Simulation summary

| formula | symmetry | functional | volume [Å³ per atom] | expt. |
|---|---|---|---|---|
| CsAu | Cmcm, no. 63 | r2SCAN+rVV10 | 38.2 | CsAu (Pm-3m): volume 38.60 Å³/atom (293 K, diffraction) |